Simulation summary

compound	symmetry	case	theory	atomic volume [Å³ per atom]	lab value
Ba2LaNbO6	C2/m	-1.5% uniaxial strain along [010]	GGA-PBEsol	15.7	unstrained Ba2LaNbO6 (C2/m): volume 16.10 Å³/atom (diffraction)